How well do first-principles methods describe C14H18Cl2N2Pd (P-1)?

Volume: experiment: 10.57 Å³/atom (296 K, diffraction); 10.51 Å³/atom (293 K, diffraction) | calculated: r²SCAN+rVV10 9.66 Å³/atom